| crystal | symmetry | case | theory | remark | theoretical band gap [eV] | measured |
|---|---|---|---|---|---|---|
| CsCl-type CsBr | Pm-3m | on the r2SCAN+rVV10 structure | evGW0 | - | 7.68 | band gap = 7.3 eV (CsCl type, mostly low-temperature values) |
| monoclinic Li6Rb5B11O22 | C2, monoclinic | - | r2SCAN0 | - | 7.15 | - |
| orthorhombic Al2Fe3Si4 | Cmcm, orthorhombic | - | GGA-PBEsol | - | 0.00 | - |
| corundum-type Nb2Co4O9 | - | - | r2SCAN0 | - | 4.64 | - |
| monoclinic NiWO4 (nickel tungstate) | P2/c, monoclinic | at the r2SCAN+U geometry | HSE | - | 3.98 | band gap = 3.0 eV (monoclinic wolframite, powder, 300 K, optical absorption) |
| rhombohedral K3B6O10Cl (KBOC) | R3m, rhombohedral | structure relaxed at the r²SCAN level | DD-r2SCANH | - | 9.24 | - |
| tetragonal bismuth oxybromide | - | - | r2SCAN0 | - | 4.11 | band gap = 2.83 eV (powder, diffuse reflectance) |
| alpha-Zn2BaAs2 | Pnma, orthorhombic | - | HSE | - | 0.82 | Zn2BaAs2 (tetragonal ThCr2Si2-type (beta), I4/mmm): band gap = 0.23 eV (ceramic, four-probe dc conductivity) |
| monoclinic Pb2RbCl5 | P21/c, monoclinic | - | rVV10 | - | 3.47 | band gap = 4.83 eV (monoclinic) |
| orthorhombic In4Te3 (tetraindium tritelluride) | Pnnm, orthorhombic | structure from r2SCAN with the rVV10 vdW correction | G0W0 from HSE06 | - | 0.66 | band gap = 0.46 eV |
| monoclinic Hg3Tl2S4 | C2/c, monoclinic | - | BLYP | it relaxed far from the starting structure | 1.81 | optical gap = 2.05 eV (at an unstated temperature) |
| orthorhombic CaMgSi (calcium magnesium silicide) | Pnma, orthorhombic | - | HSE | - | 0.28 | band gap = 0.26 eV (photoemission) |
| CaZnOS | P63mc | on the r2SCAN structure | G0W0 from r2SCAN | - | 4.60 | optical gap = 4.5 eV (the peak of the host exciton's band, not its onset, at 10 K, by luminescence excitation spectroscopy, on a powder) |
| lorándite TlAsS2 | - | structure from r2SCAN with the rVV10 vdW correction | mBJ | - | 1.97 | band gap = 1.8 eV (lorandite) |
| orthorhombic Ba2SiO4 | Pnma | - | HSE | - | 6.43 | - |
| cubic silicon pyrophosphate | Pa-3, cubic | - | AM05 | - | 5.72 | - |
| half-Heusler titanium cobalt antimonide | F-43m, cubic | - | vdW-DF3-opt2 | - | 1.07 | - |
| X2-yttrium orthosilicate | C2/c, monoclinic | - | HSEsol | - | 6.46 | optical gap = 6.69 eV (8 K) |
| fluorite calcium fluoride | - | - | revPBE+D3 | - | 7.45 | band gap = 11.8 eV |
| bowieite (rhodium(III) sulfide) | - | structure relaxed at the r²SCAN level | HSE | - | 1.17 | band gap = 0.8 eV (orthorhombic, thermal gap) |
| alpha-magnesium antimonide | - | - | BEEF-vdW | - | 0.15 | band gap = 0.82 eV (0 K) |
| orthorhombic CuLa3O2S3 | Pnma, orthorhombic | structure relaxed at the r²SCAN level | HSE06 with spin-orbit coupling | - | 1.82 | - |
| orthorhombic SnGaKSe4 | I222, orthorhombic | - | HSEsol | - | 2.69 | SnGaKSe4 (γ, cubic, Pa-3): band gap = 2.1 eV |
| calcium magnesium metasilicate diopside | - | - | B3LYP | - | 7.21 | - |